{"compound": "MnFe₃Si₄(11-23)", "space_group": "R3, rhombohedral", "method": "r²SCAN", "surface energy [J/m2]": 1.97}
{"compound": "Rh₄InAs₃(100)", "space_group": "Imm2, orthorhombic", "method": "r²SCAN", "work function [eV]": 4.77}
{"compound": "Ti₂Mn", "space_group": "I4/mmm, tetragonal", "method": "r²SCAN", "formation energy [eV/atom]": -0.06}
{"compound": "MnP-type cobalt monophosphide", "method": "r²SCAN", "density [g/cm³]": 6.60, "cohesive energy [eV/atom]": 4.56, "states at Fermi level [per eV per atom]": 0.308, "experiment": "density 6.24 g/cm³ (MnP type)"}
{"compound": "half-Heusler ScNiBi", "space_group": "F-43m", "method": "r²SCAN", "net magnetic moment [μB/atom]": 0.00}
{"compound": "BiCo₂O₆", "space_group": "P-31m, trigonal", "method": "r2SCAN+U", "largest atomic moment [μB]": 0.18, "magnetisation [T]": 0.13, "size of the spin polarisation at Fermi level [%]": 100, "lead of parallel spins over the best other order [meV per magnetic atom]": 17}
{"compound": "AgZn₂AlS₄(102)", "space_group": "I-4, tetragonal", "method": "r²SCAN", "surface energy [J/m2]": 0.54}
{"compound": "Sc₃Fe₇B₂", "space_group": "P6₃/mmc, hexagonal", "method": "r²SCAN", "net magnetic moment [μB/atom]": 1.06}
{"compound": "AgAl3As2Te2", "space_group": "P-4m2", "system": "(001) surface", "method": "r²SCAN", "surface energy [J/m2]": 0.35}
{"compound": "LaMnSi", "space_group": "P4/nmm, tetragonal", "method": "r²SCAN", "shear modulus [GPa]": 41, "Young's modulus [GPa]": 100}
{"compound": "Heusler Co₂NbGa", "system": "double counting: fixed, kelvin: 600", "method": "r2SCAN+DMFT at 600 K with a fixed double counting", "magnetic ions' share of the states at the poorer edge of the gap by DMFT, taken as 0 if there is no gap or a wide band sets it [%]": 0.00}
{"compound": "Ge₃Se₄", "space_group": "C2/m, monoclinic", "method": "r2SCAN+rVV10", "shear modulus [GPa]": 25, "Young's modulus [GPa]": 65}
{"compound": "Zr₅AlSn₃", "space_group": "P6₃/mcm, hexagonal", "method": "r²SCAN", "volume [Å³/atom]": 21.5, "experiment": "volume 21.16 Å³/atom (diffraction)"}
{"compound": "Zr₄Zn₂O", "space_group": "C2/m, monoclinic", "method": "r²SCAN", "volume [Å³/atom]": 17.5}
{"compound": "Nb₂Fe₃Co", "space_group": "P6₃/mmc, hexagonal", "method": "r2SCAN with spin-orbit coupling, self-consistent", "self-consistent anisotropy constant K in r2SCAN [MJ/m³]": 1.58, "self-consistent anisotropy energy per magnetic atom in r2SCAN [meV]": 0.201}
{"compound": "monoclinic zinc diarsenide", "method": "r2SCAN+rVV10", "formation energy [eV/atom]": -0.20, "experiment": "formation enthalpy -0.11 eV/atom (298 K)"}